{"formula": "H₂P₂ZrO₆", "case": "free-standing 2D crystal", "xc": "HISS", "CBM depth below vacuum [eV]": 1.28}
{"formula": "Ga₄InAs₄Sb", "sg": "Cm, #8", "xc": "GGA-PBEsol", "Debye temperature from elastic constants [K]": 291.7}
{"formula": "Cu2ZnSnSSe3", "sg": "P1", "xc": "r2SCAN+rVV10", "computed widest band gap in the vicinity of the Fermi level [eV]": 0.215, "computed energy of the lowest unoccupied state relative to the highest occupied state [eV]": 0.199, "expt.": "Cu2ZnSn(S0.25Se0.75)4 (alloy, kesterite, I-4): optical gap 1.1 eV (film, solar cell absorber, S/(S+Se) ratio by EDS, external quantum efficiency)"}
{"formula": "YAlN2", "sg": "Pna21", "xc": "HSE06 hybrid DFT", "cell volume per atom [Å^3/atom]": 13.6}
{"formula": "(010) barium magnesium fluoride surface", "sg": "Cmcm, #63", "case": "21.6 Å film", "xc": "r2SCAN+SOC", "computed band gap [eV]": 7.68, "expt.": "bulk BaMgF4 (Cmc21): optical gap 9.5 eV (absorption onset from transmission and excitation spectra)"}
{"formula": "Ti2ZnSn", "sg": "I4/mmm", "case": "(100) surface, 6.0 Å film", "xc": "r2SCAN meta-GGA", "E_surf [J/m²]": 1.48}
{"formula": "Ru₂Ba₃NaO₉", "sg": "P-3m1, #164", "case": "Cs on the Ba site (site 1 of 2), 1 in 6", "xc": "vdW-DF", "remark": "doubtful: it includes the strain energy of another functional's geometry", "substitution energy [eV]": 4.21}
{"formula": "scheelite-type strontium molybdate", "case": "Rh on the Sr site, 1 in 4", "xc": "GGA-PBEsol", "M_tot per cell [Bohr magnetons]": 1, "largest atomic spin magnetic moment [Bohr magnetons]": 0.613}